First-principles data

cubic perovskite KMgF3, at a temperature of 300 K by DFT (r2SCAN) -> κL 7.4 W/mK, lattice thermal conductivity κl in the absence of isotopic disorder 7.5 W/mK, lattice thermal conductivity at a grain size of 100 nm 6.4 W/mK, phonon thermal diffusivity Dph 2.6 mm²/s, constant-volume volumetric heat capacity ρc_v 2.82 MJ/(m³ K), heat-capacity-weighted anharmonic phonon linewidth as a percentage of frequency 2.2 [lab value: thermal conductivity 10 W/(m K) (295 K)]
FeOF (Pnma), at a temperature of 600 K by r²SCAN+U -> κL 3.8 W/mK, lattice thermal conductivity κl in the absence of isotopic disorder 3.8 W/mK, lattice thermal conductivity at a grain size of 100 nm 3.2 W/mK, phonon thermal diffusivity Dph 1.2 mm²/s, constant-volume volumetric heat capacity ρc_v 3.23 MJ/(m³ K), heat-capacity-weighted anharmonic phonon linewidth as a percentage of frequency 6.5